Computed values

Formula  Symmetry  System  Theory  Result  measured
Sr3MnBi2O9  P-3m1  -  HSEsol  net spin moment 0.22 μB per atom  -
NiSc  Pm-3m  -  DFT-r2SCAN  density 5.523 g/cc; nearest-neighbor distance averaged over all atoms 2.725 Å; cell parameter a 3.147 Å; ⟨dNN⟩ (Sc site, 8-fold coordination) 2.725 Å  a = 3.171 Å (polycrystal, X-ray diffraction)
Sr2AgAuBi2  P-4m2  -1% uniaxial strain along [100]  DFT-HSE06  volume per atom 30.4 Å3/atom  -
YHfZr6Cu4  I4mm  -  DFT-PBEsol  formation energy -0.11 eV/atom  -